HSE06 run on Ba2GeSb4S10 (P42/mbc) finished: calculated least direct gap = 1.85 eV
HSE06 run on Hg2CdZnSe4 (I-4) finished: calculated least direct gap = 0.83 eV
HSE06+D3 run on CuGe2P3 (Cmc21) finished: calculated least direct gap = 1.37 eV, density = 4.51 g/cm³, energy above competing phases = 16 meV/atom; vs lab value: CuGe2P3 (E1, F-43m): optical gap 0.9 eV (powder, 300 K, diffuse reflection); CuGe2P3 (phase not stated): density 4.318 g/cm³
HSE06 run on Li4Zn3O5 (C2) finished: calculated least direct gap = 3.86 eV, density = 4.17 g/cm³, energy above competing phases = 40 meV/atom
HSE06 run on Pb2DyTaO6 (Pnma) (remark: 4f levels left out) finished: calculated least direct gap = 3.97 eV
r²SCAN+rVV10 run on defect chalcopyrite cadmium gallium telluride finished: calculated least direct gap = 1.65 eV
HSE06 run on Cu2ZrOI4 (Immm) finished: calculated least direct gap = 1.04 eV
HSE06 run on PbCl2 (Fm-3m) finished: calculated least direct gap = 5.14 eV; vs lab value: PbCl2 (orthorhombic, Pnma): band gap 4.86 eV (5 K, from n=1 and n=2 excitons, assumed hydrogenic, exciton series)
HSE06 run on K2Ti2Sn2O7 (P-3m1) finished: calculated least direct gap = 3.37 eV
HSE06 run on AuAsTe2 (P3m1) finished: calculated least direct gap = 0.52 eV, density = 7.86 g/cm³
HSE06 run on Li2CaC (Fm-3m) finished: calculated least direct gap = 1.22 eV
HSE06+D3 run on K3NaH4 (Pm-3m) finished: calculated least direct gap = 3.18 eV, density = 1.56 g/cm³, energy above competing phases = 44 meV/atom
r²SCAN+rVV10 run on Tl2CdGeTe4 (I-42m) finished: calculated least direct gap = 0.55 eV
HSE06 run on BaAlSiH (P-3m1) finished: calculated least direct gap = 0.27 eV
r2SCAN run on ScSbO4 (I41md) finished: calculated least direct gap = 2.00 eV
r2SCAN run on cesium hexafluorotantalate (R-3) finished: calculated least direct gap = 7.16 eV
HSE06 run on LiAgAs2Te4 (P21/m) finished: calculated least direct gap = 1.07 eV
r2SCAN run on Ag4TeSeS6 (Cm) finished: calculated least direct gap = 1.17 eV
HSE06 run on LiAs4O6Br (C2/m) finished: calculated least direct gap = 4.39 eV
HSE06 run on tungsten oxytetrachloride (P4) finished: calculated least direct gap = 2.96 eV
r²SCANh run on Ba2OTe (I-42d) finished: calculated least direct gap = 3.34 eV, density = 5.20 g/cm³; vs lab value: Ba2OTe (P4/nmm): band gap 2.93 eV (single crystal, optical absorption edge)
r²SCAN+rVV10 run on sodium tetrafluoroberyllate (Pnma) finished: calculated least direct gap = 7.41 eV
HSE06 run on gallium fluoride (Pm-3m) finished: calculated least direct gap = 7.83 eV; vs lab value: GaF3 (rhombohedral, R-3c): band gap 9.6 eV
HSE06 run on cubic perovskite CsCaBr3 (Pm-3m) finished: calculated least direct gap = 5.90 eV
rev-vdW-DF2 run on PbY2Br4Cl4 (C2/m) finished: calculated least direct gap = 3.16 eV
HSE06+D3 run on MgSbO2Cl (P21/m) finished: calculated least direct gap = 4.78 eV, density = 4.58 g/cm³, energy above competing phases = 9 meV/atom
HSE06 run on sodium lutetium fluoride (I41/amd) finished: calculated least direct gap = 9.06 eV
r2SCAN run on HgHfF6 (R-3) finished: calculated least direct gap = 4.77 eV
HSE06+D3 run on Cd3S2Br2 (R-3m) finished: calculated least direct gap = 2.36 eV, density = 5.82 g/cm³, energy above competing phases = 32 meV/atom
HSE06 run on CsKTeO3 (P-3m1) finished: calculated least direct gap = 4.84 eV
HSE06 run on K2GaAlSi2 (P-6m2) finished: calculated least direct gap = 1.05 eV
r2SCAN run on K6Si2O7 (P21/c) finished: calculated least direct gap = 4.26 eV